Calculated properties

1. B2 cobalt aluminide (space group Pm-3m, #221): DFT-r2SCAN bulk modulus K 177 GPa [expt.: bulk modulus 162 GPa]
2. eitelite C2MgNa2O6: LDA, Reuss's bound, as under hydrostatic pressure bulk modulus K 82 GPa [expt.: bulk modulus 68.6 GPa (single crystal, synchrotron single-crystal XRD in a diamond-anvil cell)]
3. MAX-phase CGeTi2: LAK bulk modulus K 161 GPa [expt.: bulk modulus 211 GPa (MAX phase)]
4. α-alumina (space group R-3c, #167): optB88-vdW bulk modulus K 239 GPa [expt.: bulk modulus 252 GPa (sapphire, 298 K)]
5. zircon-type lutetium phosphate (space group I41/amd, #141): RPBE bulk modulus K 123 GPa [expt.: bulk modulus 184 GPa (powder, high-pressure X-ray diffraction)]
6. siderite (FeCO3) (space group R-3c): DFT-HSE06 bulk modulus K 118 GPa [expt.: bulk modulus 117 GPa (siderite, 300 K)]
7. epsilon-iron monosilicide: rVV10 bulk modulus K 212 GPa [expt.: bulk modulus 173 GPa (B20, ultrasonic spectroscopy)]
8. face-centered cubic gold: PBEsol, Reuss's bound at 300 K, on the crystal relaxed again in that bulk modulus K 163 GPa [expt.: bulk modulus 173.2 GPa (300 K)]